Task: estimate the PET-OMat-S (machine-learned potential) result for orthorhombic intermetallic Lu₃Pt₂CoBi₃ (space group Imm2, orthorhombic).
Answer: incompressibility 87 GPa

Task: estimate the DFT-LDA result for triclinic Zn₄SnGeSi₂N₈ (space group P1, triclinic) ([100] axis strained uniaxially by -1%).
Answer: calculated Eg (direct) 2.079 eV

Task: estimate the r2SCAN meta-GGA result for Cu3Au-type AuAg₃ (remark: doubtful).
Answer: ⟨vF⟩ 11.05 10⁵ m/s

Task: estimate the DFT (PBE) result for FeCoPtNi5 (space group P4/mmm).
Answer: magnetic moment 1.0 μ_B/atom

Task: estimate the DFT (PBEsol) result for cubic indium gallium phosphide In₃GaP₄ (space group P-43m, cubic) ([110] axis strained uniaxially by -1.2%) (remark: without LO-TO splitting).
Answer: highest Γ-point phonon frequency 331 cm^-1

Task: estimate the DFT (PBE) result for alpha-trisilicon tetranitride (space group P31c, trigonal) ((10-10)-plane biaxial strain: +1.6%).
Answer: volume 11 Å3/atom
Experimentally, unstrained Si3N4 (P31c) has a volume of 10.49 Å³/atom (diffraction).

Task: estimate the AM05 result for rhombohedral In₅Al₂P₄As₃ (space group R3m, rhombohedral) (remark: doubtful: the gap is so narrow that the bands may be inverted).
Answer: average electron effective mass 0.04 m_e

Q: What does r²SCAN+rVV10 give for Pb4SiC3 (space group P3m1) (at 2 GPa)?
A: The density of states within about 0.2 eV of the Fermi energy is 0.281 states/eV per atom.